Calculated properties

Compound	Space group	Case	Method	Remark	Result	expt.
Pb2CdS3	P-3m1	-	revPBE0	-	calculated largest eigenvalue gap in the neighborhood of the Fermi level 1.889 eV; calculated gap between the highest occupied and lowest unoccupied levels 1.889 eV	-
ordered Ba1.5Ca0.5ZnNSb	Pm, monoclinic	-	DFT-PBEsol	-	ΔH_mix relative to Ca2ZnNSb (P21/m) and Ba2ZnNSb (P21/m) 16.48 meV per atom	-
BaYPt2	P4/mmm, tetragonal	-	PET-OMAD-S (machine-learned potential)	-	volume 24 Å³/atom	-
YLuS3	Cmcm	-	SCAN	doubtful: it includes the strain energy of another functional's geometry	heat of formation -2.4 eV atom⁻¹	-
Co3Al4	R-3m, rhombohedral	(0001) face, 19.2 Å thick layer	DFT (LDA)	-	density of states within about 0.2 eV of the Fermi energy 0.671 states/eV per atom	-
Bi2O2Se (bismuth oxyselenide)	C2/c, monoclinic	-	DFT (LDA)	-	volume 19 Å³/atom	Bi2O2Se (I4/mmm): volume = 18.49 Å³/atom (diffraction)
HfPdZn4	P4/mmm, tetragonal	(101) face, 11.5 Å thick layer	hybrid DFT (HSE06)	-	density of states within about 0.2 eV of the Fermi energy 0.424 states/eV per atom	-
Rb2NaMnO4	P21/m, monoclinic	(010) face, 8.9 Å thick layer	hybrid DFT (HSE06)	-	surface energy per unit area 0.4 J m-2	-
MgNi2In	-	film with its surfaces parallel to the (10-10) planes, thickness: approx. 11 Å, indexing: ordered cell	DFT (LDA)	-	density of states within about 0.2 eV of the Fermi energy 0.704 states/eV per atom	-
LiP (lithium monophosphide)	P21/c, monoclinic	(010) face, 9.8 Å thick layer	DFT-PBEsol	-	surface energy per unit area 0.8 J m-2	-
cubic ZnO2	-	B substituting for Zn, 1 in 8	BLYP	-	cell spin magnetic moment 1 μ_B; maximum local spin moment 0.412 μ_B	-
MgCdSSe	Cm	Cu substituting for Mg (next to 1 S and 3 Se), 1 in 8	DFT (r2SCAN)	-	lattice constant a 15.36 Å; cell length b 4.159 Å; cell length c 7.167 Å; average distance from the dopant site to its 4 nearest neighbors 2.404 Å; ΔV_atom/V_atom -1.438 %	-
LiH2N	-	Ni substituting for Li in a sheet, 8.33% Ni	DFT-PBEsol	-	cell spin magnetic moment 1 μ_B; maximum local spin moment 0.743 μ_B	-
TaTi5In2	I4/mmm, tetragonal	-	SG4	-	heat of formation -0.1 eV atom⁻¹	-
ordered Mg0.25Cd0.5Zn0.25O	P2/m, monoclinic	-	r²SCAN+D3(BJ)	-	calculated largest eigenvalue gap in the neighborhood of the Fermi level 1.018 eV; calculated gap between the highest occupied and lowest unoccupied levels 1.018 eV	-
MnCr2TeO8	Cmmm, orthorhombic	neutral antisite tellurium on the chromium sublattice (TeCr), pure-element reservoirs, 24-atom supercell	optB88-vdW	not the ground state; doubtful: it includes the strain energy of another functional's geometry	energy of formation 5.0 eV	-
ordered YAs0.2Sb0.8	I4/mmm, tetragonal	-	DFT-PBEsol	-	volume 28 Å³/atom	-
Ti6PtTe2	P-62m	(10-10) surface, 6.2 Å film	DFT-PBEsol	-	surface energy per unit area 1.4 J m-2	-
AgCu2GaS4	Pmn21, orthorhombic	neutral antisite silver on the gallium sublattice (AgGa), cell size N_atoms = 32	DFT-PBEsol	-	density of states within about 0.4 eV of the Fermi energy 0.645 states/eV per atom	-
Ti2Pd2In	P4/mbm, tetragonal	(100) face, 11.0 Å thick layer	DFT-PBEsol	-	surface energy per unit area 2.0 J m-2	-
ordered Ga0.625Al0.375Sb	Cm, monoclinic	tellurium-for-antimony substitution (TeSb) (site 2 of 8), substitution level 1/24	hybrid DFT (HSE06)	doubtful: it includes the strain energy of another functional's geometry	energy of substitution 0.6 eV	-
Sr2Pd2Bi3	-	film with its surfaces parallel to the (100) planes, thickness ≈ 11 Å, indices referred to the ordered cell, Sb substituted for the outermost Bi	DFT (LDA)	-	vacuum work function 3.0 eV	-
TaW5As6	Amm2, orthorhombic	-	vdW-DF-C09	doubtful: it includes the strain energy of another functional's geometry	ΔH_mix relative to WAs (Cmcm) and TaAs (Cmcm) 10.97 meV per atom	-
Sb4O5Cl2	P21/c	Se substituting for Cl, 1 in 8	DFT (r2SCAN)	-	calculated largest eigenvalue gap in the neighborhood of the Fermi level 2.091 eV; calculated gap between the highest occupied and lowest unoccupied levels 0.654 eV	undoped Sb4O5Cl2 (monoclinic, P21/c): band gap = 3.36 eV (powder, UV-vis diffuse reflectance)
Ta5Mo	P-3m1, trigonal	(10-10) face, 8.0 Å thick layer	EAM (force field)	-	surface energy per unit area 2.5 J m-2	-
ordered Cd0.5Zn1.5SnO4	R-3m, rhombohedral	neutral lithium interstitial (Li_i), pure-element reservoirs, 28-atom supercell	r²SCAN+D3(BJ)	-	energy of formation -0.5 eV	-
Sr6In2NF	Fm-3m, cubic	-	DFT-PBEsol	doubtful	density of states within about 0.4 eV of the Fermi energy 0.655 states/eV per atom	-
Na3Mn2SbO6	C2/m, monoclinic	lead-for-manganese substitution (PbMn), substitution level 1/6	DFT (r2SCAN)	-	cell spin magnetic moment 5 μ_B; maximum local spin moment 4.396 μ_B	-
CsUO3Br	P21/m, monoclinic	-	DFT (r2SCAN)	-	crystal density 5.660 g/cm3; avg. NN distance r_NN 2.297 Å; lattice constant a 7.818 Å; cell length b 4.186 Å; cell length c 9.242 Å; cell angle beta (conventional cell) 104.6 degrees	-
In4NP2As	P1, triclinic	iron-for-indium substitution (FeIn) (site 3 of 4), substitution level 1/16	AM05	doubtful: it includes the strain energy of another functional's geometry	energy of substitution 1.8 eV	-
RbCdSbCl6	P312	-	DD-r²SCANH	-	calculated energy band gap 5.7 eV	-
Ir2Ni	I4/mmm, tetragonal	(101) face, 10.4 Å thick layer	DFT-PBEsol	-	vacuum work function 5.0 eV	-